Simulation summary

Measurements on Li2BeF4 (R-3) find a volume of 10.82 Å³/atom (diffraction).
Q: What does HSEsol give for Li2BeF4 in R-3?
A: The cell volume per atom is 11 Å^3/atom.

In experiments on EuF2 (Fm-3m), the formation enthalpy is -1188 kJ/mol.
Q: What does BLYP give for the europium fluoride EuF2 in Fm-3m, No. 225?
A: The E_f is -3.9 eV/atom.

Experiment gives Ti2AlN (P63/mmc) a = 2.989, c = 13.615 Å (powder, XRD).
Q: What does DFT-PBEsol give for Ti2AlN in P63/mmc?
A: The lattice parameter a is 2.963 Å and the c is 13.533 Å.

Q: What does BLYP give for diopside (CaMgSi2O6) in C2/c?
A: The single-crystal elastic constant C33 is 249 GPa, the single-crystal elastic constant C44 is 71.4 GPa and the single-crystal elastic constant C66 is 55.9 GPa.

In experiments on SmFeO3 (Pnma), the optical gap is 2.06 eV.
Task: estimate the HISS result for orthoferrite SmFeO3 (r2SCAN+U relaxed structure) (remark: 4f levels left out).
Answer: calculated E_g 4.6 eV

In experiments on Mg3Sb2 (P-3m1), a = 4.582, c = 7.243 Å (La2O3 type, alpha form).
Q: What does HSE06+D3 give for anti-La2O3-type Mg3Sb2?
A: The lattice parameter a is 4.478 Å and the c is 7.052 Å.

Experimentally, Na7Co2O6 (C2/c) has a volume of 14.47 Å³/atom (diffraction).
Task: estimate the r2SCANh result for the sodium cobalt oxide Na7Co2O6 in C2/c, No. 15.
Answer: cell volume per atom 14 Å^3/atom

When FeCr2S4 (Fd-3m) is measured, the formation enthalpy is -488.4 kJ/mol (powder, 298.15 K, solid-state galvanic cell EMF).
Task: estimate the DFT-HSE06 result for spinel FeCr2S4.
Answer: E_f -1.0 eV/atom

In the lab, Fe2SiO4 (Pnma) shows a volume of 11.01 Å³/atom (diffraction).
Q: What does vdW-DF3-opt2 give for alpha-Fe2SiO4?
A: The cell volume per atom is 11 Å^3/atom.

Measurements on ZrMo2 (Fd-3m) find a shear modulus of 66.1 GPa (C15 Laves, polycrystal, corrected for porosity, sample contains 5% Mo, pulse-echo ultrasound).
Task: estimate the LAK result for C15 ZrMo2 in Fd-3m, No. 227.
Answer: effective isotropic shear modulus μ 60.8 GPa, aggregate Young's modulus 164 GPa, isotropic Poisson's ratio 0.350, single-crystal elastic constant C11 252 GPa, single-crystal elastic constant C12 147 GPa and single-crystal elastic constant C13 147 GPa

In the lab, Tl2Cu2SnS4 (Ibam) shows a = 5.379, b = 11.268, c = 13.413 Å (175 K, diffraction, on the paper's own axes).
Q: What does DFT-PBEsol give for the thallium copper tin sulfide Tl2Cu2SnS4 in Ibam, No. 72?
A: The lattice parameter a is 5.207 Å, the lattice parameter b is 11.323 Å and the c is 13.379 Å.

Task: estimate the r2SCAN0 result for KCN in Pmmn.
Answer: calculated minimum direct band gap 8.26 eV

In experiments on Rh2CuSn (Fm-3m), the volume is 14.51 Å³/atom (diffraction).
Q: What does vdW-DF2 give for Heusler Rh2CuSn in Fm-3m, No. 225?
A: The cell volume per atom is 16 Å^3/atom.

In the lab, La2Zr2O7 (Fd-3m) shows a shear modulus of 94.2 GPa (pyrochlore, ceramic, 298 K, fully dense value, ultrasonic pulse-echo), a Young's modulus of 204.6 GPa (polycrystal, 98.75% dense, ultrasonic reflection) and a Poisson's ratio of 0.28.
Task: estimate the PBE+D3 result for La2Zr2O7 in Fd-3m.
Answer: effective isotropic shear modulus μ 85.3 GPa, aggregate Young's modulus 218 GPa, isotropic Poisson's ratio 0.277, single-crystal elastic constant C11 270 GPa, single-crystal elastic constant C12 109 GPa and single-crystal elastic constant C13 109 GPa

Task: estimate the BEEF-vdW result for Gd(NO3)(OH)2 in P21, No. 4.
Answer: Gd spin moment 6.87 μB

Task: estimate the r2SCAN-L result for Cs4Ge(P2Se6)2 in Pca21, No. 29.
Answer: E_f -0.7 eV/atom

Q: What does PET-OMat (a learned potential that was trained on PBE), at its own relaxed structure and not DFT's give for B20 RuGe in P213?
A: The cell volume per atom is 15 Å^3/atom.

Measurements on C (Fd-3m) find a C44 of 578 GPa (single crystal, 300 K).
Task: estimate the rVV10 result for diamond (C).
Answer: single-crystal elastic constant C33 1046 GPa, single-crystal elastic constant C44 551 GPa and single-crystal elastic constant C66 551 GPa

When Cu2SnS3 (Cc) is measured, a = 6.65, b = 11.53, c = 6.66 Å (powder, on the paper's own axes).
Task: estimate the DFT-r2SCAN result for the copper tin sulfide Cu2SnS3 in Cc, No. 9.
Answer: lattice parameter a 6.648 Å, lattice parameter b 11.516 Å and c 6.670 Å

Q: What does r2SCAN+D4 give for rutile SnO2 (remark: the highest polar mode's)?
A: The Γ-point TO mode frequency is 605 1/cm.

As measured, BaNd2CuO5 (P4/mbm) has a volume of 14.52 Å³/atom (diffraction).
Task: estimate the PBE0 result for the barium neodymium copper oxide BaNd2CuO5 in P4/mbm, No. 127.
Answer: cell volume per atom 15 Å^3/atom

In experiments on CuInTe2 (I-42d), the formation enthalpy is -107.1 kJ/mol.
Task: estimate the r2SCAN+D3 result for CuInTe2 in I-42d.
Answer: E_f -0.3 eV/atom

Measurements on SnTe (Fm-3m) find a volume of 31.11 Å³/atom (diffraction).
Task: estimate the r2SCAN+D3 result for rock-salt SnTe in Fm-3m, No. 225.
Answer: cell volume per atom 32 Å^3/atom

When SrFe12O19 (hexagonal M-type hexaferrite, P63/mmc) is measured, the highest zone-centre phonon is 734 cm⁻¹ (film, 300 K, Raman).
Task: estimate the PBE+U result for strontium hexaferrite (SrFe12O19) (remark: without LO-TO splitting).
Answer: highest phonon wavenumber at q = 0 (without LO–TO splitting) 676 1/cm